{"formula": "(1 1 0)-oriented BiCuSF2 surface", "sg": "Cmcm, No. 63", "case": "slab thickness = 14.7 Å", "xc": "HLE16", "ionisation energy [eV]": 6.9}
{"formula": "(1 0 0)-oriented YSrSe2F surface", "sg": "P4/nmm, No. 129", "case": "slab thickness = 4.1 Å", "xc": "HSE06", "ionisation energy [eV]": 5.7}
{"formula": "(0 1 0)-oriented alpha-PbO2 surface", "case": "slab thickness = 8.9 Å", "xc": "PBEsol", "ionisation energy [eV]": 7.3}
{"formula": "BaCa2P2", "sg": "P-3m1", "case": "(10-11) surface, 3.6 Å film", "xc": "vdW-DF2", "ionisation energy [eV]": 3.5}
{"formula": "TiHf2Se6", "sg": "P-31m, No. 162", "case": "2D sheet, thickness of 2 layers", "xc": "MS1", "ionisation energy [eV]": 5.5}
{"formula": "stannite Cu2HgGeTe4", "sg": "I-42m", "case": "(100) surface, 12.3 Å film", "xc": "HSEsol+SOC", "ionisation energy [eV]": 5.0}
{"formula": "ScAg2InO4", "sg": "P-3m1", "case": "(10-10) surface, 14.0 Å film", "xc": "PBEsol", "ionisation energy [eV]": 5.5}
{"formula": "(1 1 0)-oriented CaSiN2 surface", "sg": "I-42d, No. 122", "case": "slab thickness = 7.4 Å", "xc": "r2SCAN", "ionisation energy [eV]": 4.6}
{"formula": "(11-20)-oriented KCs2I3 surface", "sg": "P-3m1, No. 164", "case": "slab thickness = 10.5 Å", "xc": "EV93", "ionisation energy [eV]": 5.0}
{"formula": "(0 1 0)-oriented PtCs4O4 surface", "sg": "C2/m, No. 12", "case": "slab thickness = 6.6 Å", "xc": "SG4", "ionisation energy [eV]": 1.4}
{"formula": "Zr2S3Se", "sg": "Pmn21, No. 31", "case": "2D sheet, thickness of 4 layers", "observed": "ZrS1.5Se0.5 (alloy, P-3m1): ionisation energy 6.74 eV ((001) face, photoemission threshold)", "xc": "LDA", "remark": "doubtful", "ionisation energy [eV]": 6.3}
{"formula": "16H polytype of CdI2", "sg": "P63mc, No. 186", "case": "2D sheet, 1 layer thick", "xc": "HSE06+D3", "ionisation energy [eV]": 7.0}